Simulation summary

According to GGA-PBEsol, zinc telluride (ZnTe) [P6$_4$22] has an isotropic shear modulus μ (Hill approximation) of 29.35 GPa, a Hill Young's modulus E$_H$ of 74.93 GPa, a total energy per atom referenced to the wurtzite (B4) structure of 121.4 meV/atom, a VRH Poisson's ratio of 0.277, a longitudinal sound velocity v$_l$ (polycrystalline) of 3.862 km s⁻¹ and a transverse elastic wave velocity in the polycrystal of 2.146 km s⁻¹. In experiments on ZnTe (F-43m), the shear modulus is 23.5 GPa, the Young's modulus is 61.1 GPa, the Poisson's ratio is 0.3 (isotropic average of measured elastic constants) and the longitudinal speed of sound is 3.8 km/s (298 K). At the r²SCAN level, FeSi-type RuSi [P213] shows an isotropic shear modulus μ (Hill approximation) of 112.4 GPa, a Hill Young's modulus E$_H$ of 288.5 GPa, an elastic stiffness c11 of 321.2 GPa, an elastic stiffness c12 of 172.3 GPa and an elastic stiffness c44 of 148.2 GPa. According to PET-OMat-S (machine-learned potential), In6As5Sb [Cm] has an isotropic shear modulus μ (Hill approximation) of 23.46 GPa, a Hill Young's modulus E$_H$ of 60.05 GPa, a VRH Poisson's ratio of 0.280, a Vickers hardness H$_V$ from an empirical formula of 3.543 GPa, a longitudinal sound velocity v$_l$ (polycrystalline) of 3.794 km s⁻¹ and a transverse elastic wave velocity in the polycrystal of 2.099 km s⁻¹. According to PET-OMat-S (machine-learned potential), Pb$_7$Se$_6$Te [C2/m] has an isotropic shear modulus μ (Hill approximation) of 22.00 GPa, a Hill Young's modulus E$_H$ of 56.35 GPa, a VRH Poisson's ratio of 0.281, a longitudinal sound velocity v$_l$ (polycrystalline) of 3.020 km s⁻¹, a transverse elastic wave velocity in the polycrystal of 1.667 km s⁻¹ and a Debye temperature Θ$_D$ from the average sound velocity of 176.6 K. According to GGA-PBEsol, N-phase sodium niobium oxide has an isotropic shear modulus μ (Hill approximation) of 53.91 GPa, a Hill Young's modulus E$_H$ of 140.3 GPa, an elastic stiffness c11 of 214.0 GPa, an elastic stiffness c12 of 77.01 GPa, an elastic stiffness c13 of 69.54 GPa and an elastic stiffness c33 of 200.9 GPa. According to GGA-PBEsol, Rb2TaNbO6 [Fm-3m] has an isotropic shear modulus μ (Hill approximation) of 126.7 GPa, a Hill Young's modulus E$_H$ of 312.1 GPa, an elastic stiffness c11 of 412.0 GPa, an elastic stiffness c12 of 84.83 GPa and an elastic stiffness c44 of 106.7 GPa. According to SevenNet-l3i5+D3(BJ) (machine-learned potential), Cd3Hg3SSe5 [P3m1] has an isotropic shear modulus μ (Hill approximation) of 11.08 GPa, a Hill Young's modulus E$_H$ of 30.97 GPa, an elastic stiffness c11 of 65.61 GPa, an elastic stiffness c12 of 45.87 GPa, an elastic stiffness c13 of 38.41 GPa and an elastic stiffness c33 of 75.31 GPa. At the PET-OMat-S (machine-learned potential) level, Mn$_3$CoNi$_8$ [Pmmm] shows an isotropic shear modulus μ (Hill approximation) of 88.29 GPa and a Hill Young's modulus E$_H$ of 226.1 GPa. According to PET-OMat-S+D3(BJ) (machine-learned potential), selenium (Se) [P3$_1$21] has an isotropic shear modulus μ (Hill approximation) of 14.79 GPa, a Hill Young's modulus E$_H$ of 37.08 GPa, an elastic stiffness c11 of 34.61 GPa, an elastic stiffness c12 of 10.22 GPa, an elastic stiffness c13 of 22.34 GPa and an elastic stiffness c33 of 70.63 GPa. Measurements on it find a shear modulus of 6.46 GPa (gray), a Young's modulus of 23.4 GPa (hexagonal, isotropic average of single-crystal elastic constants, ultrasonics), a C11 of 18.6 GPa (trigonal, single crystal, 298 K), a C12 of 7.1 GPa (hexagonal, single crystal, 300 K), a C13 of 26.2 GPa (hexagonal, single crystal, 300 K) and a C33 of 74.1 GPa (hexagonal, single crystal, 300 K). At the MACE-MPA-0 (machine-learned potential) level, AlBP$_2$ [P$\bar{4}$m2] shows an isotropic shear modulus μ (Hill approximation) of 41.82 GPa, a Hill Young's modulus E$_H$ of 106.8 GPa, an elastic stiffness c11 of 127.6 GPa, an elastic stiffness c12 of 30.77 GPa, an elastic stiffness c13 of 64.87 GPa and an elastic stiffness c33 of 165.6 GPa. At the PET-OMat-S (machine-learned potential) level, FeCoMnNi [Pmmm] shows an isotropic shear modulus μ (Hill approximation) of 82.03 GPa and a Hill Young's modulus E$_H$ of 198.8 GPa. Experiment gives FeCoMnNi (Fm-3m) a shear modulus of 77 GPa (polycrystal). At the GGA-PBE level, InAlB$_2$N$_4$ [Pm] shows an isotropic shear modulus μ (Hill approximation) of 72.65 GPa, a Hill Young's modulus E$_H$ of 191.7 GPa, a VRH Poisson's ratio of 0.320, a longitudinal sound velocity v$_l$ (polycrystalline) of 7.939 km s⁻¹ and a transverse elastic wave velocity in the polycrystal of 4.089 km s⁻¹. At the PET-OMat-S (machine-learned potential) level, Cr2MoO9 [Cmmm] shows an isotropic shear modulus μ (Hill approximation) of 68.22 GPa and a Hill Young's modulus E$_H$ of 167.2 GPa. According to PET-OMat-S (machine-learned potential), CrMoC$_2$ [P4/mmm] has an isotropic shear modulus μ (Hill approximation) of 127.5 GPa, a Hill Young's modulus E$_H$ of 326.3 GPa, an elastic stiffness c11 of 402.2 GPa, an elastic stiffness c12 of 203.1 GPa, an elastic stiffness c13 of 117.7 GPa and an elastic stiffness c33 of 539.5 GPa. According to MACE-MPA-0 (machine-learned potential), LaPb$_3$ [Pm$\bar{3}$m] (cell parameters taken from LaSn$_3$) has an isotropic shear modulus μ (Hill approximation) of 32.38 GPa, a Hill Young's modulus E$_H$ of 86.89 GPa, an elastic stiffness c11 of 117.0 GPa, an elastic stiffness c12 of 78.73 GPa, an elastic stiffness c44 of 46.01 GPa and a VRH Poisson's ratio of 0.342. According to GGA-PBEsol, Sc$_3$GaN$_4$ [Pmmm] has an isotropic shear modulus μ (Hill approximation) of 141.9 GPa, a Hill Young's modulus E$_H$ of 348.3 GPa, a VRH Poisson's ratio of 0.227, a longitudinal sound velocity v$_l$ (polycrystalline) of 8.946 km s⁻¹ and a transverse elastic wave velocity in the polycrystal of 5.314 km s⁻¹. According to PET-MAD-S 1.6 (machine-learned potential), Ti$_2$SiGe [Pmmm] has an isotropic shear modulus μ (Hill approximation) of 32.91 GPa and a Hill Young's modulus E$_H$ of 90.76 GPa. According to MACE-MPA-0 (machine-learned potential), TiRhCoAl [P4mm] has an isotropic shear modulus μ (Hill approximation) of 76.79 GPa, a Hill Young's modulus E$_H$ of 203.0 GPa, an elastic stiffness c11 of 256.7 GPa, an elastic stiffness c12 of 170.8 GPa, an elastic stiffness c13 of 143.3 GPa and an elastic stiffness c33 of 281.2 GPa. At the SevenNet-l3i5 (machine-learned potential) level, Li$_2$BiAsF$_{12}$ [P$\bar{1}$] shows an isotropic shear modulus μ (Hill approximation) of 12.95 GPa and a Hill Young's modulus E$_H$ of 30.66 GPa. At the SevenNet-l3i5 (machine-learned potential) level, ScGaAlN3 [Imm2] shows an isotropic shear modulus μ (Hill approximation) of 99.10 GPa, a Hill Young's modulus E$_H$ of 257.6 GPa, a VRH Poisson's ratio of 0.300, a longitudinal sound velocity v$_l$ (polycrystalline) of 8.273 km s⁻¹, a transverse elastic wave velocity in the polycrystal of 4.423 km s⁻¹ and a Debye temperature Θ$_D$ from the average sound velocity of 681.9 K. According to rigid-ion Morse (force field), SnZr$_2$SiO$_8$ [Cmm2] has an isotropic shear modulus μ (Hill approximation) of 125.8 GPa, a Hill Young's modulus E$_H$ of 324.1 GPa, a VRH Poisson's ratio of 0.288, a longitudinal sound velocity v$_l$ (polycrystalline) of 8.734 km s⁻¹, a transverse elastic wave velocity in the polycrystal of 4.763 km s⁻¹ and a Debye temperature Θ$_D$ from the average sound velocity of 702.5 K. At the MACE-MPA-0 (machine-learned potential) level, Ca3Ti2SnO9 [Amm2] shows an isotropic shear modulus μ (Hill approximation) of 32.58 GPa, a Hill Young's modulus E$_H$ of 87.79 GPa, a VRH Poisson's ratio of 0.347, a longitudinal sound velocity v$_l$ (polycrystalline) of 6.354 km s⁻¹, a transverse elastic wave velocity in the polycrystal of 3.073 km s⁻¹ and a Debye temperature Θ$_D$ from the average sound velocity of 413.6 K. According to PET-OMAD-S (machine-learned potential), HfWO$_4$ [Pmmm] has an isotropic shear modulus μ (Hill approximation) of 69.61 GPa, a Hill Young's modulus E$_H$ of 190.7 GPa, a VRH Poisson's ratio of 0.370, a longitudinal sound velocity v$_l$ (polycrystalline) of 5.803 km s⁻¹, a transverse elastic wave velocity in the polycrystal of 2.637 km s⁻¹ and a Debye temperature Θ$_D$ from the average sound velocity of 388.9 K. At the r²SCAN+SOC level, SrBiO2Br [Cmcm] shows an isotropic shear modulus μ (Hill approximation) of 22.18 GPa, a Hill Young's modulus E$_H$ of 56.76 GPa, a VRH Poisson's ratio of 0.280, a longitudinal sound velocity v$_l$ (polycrystalline) of 3.370 km s⁻¹, a transverse elastic wave velocity in the polycrystal of 1.864 km s⁻¹ and a Debye temperature Θ$_D$ from the average sound velocity of 223.2 K.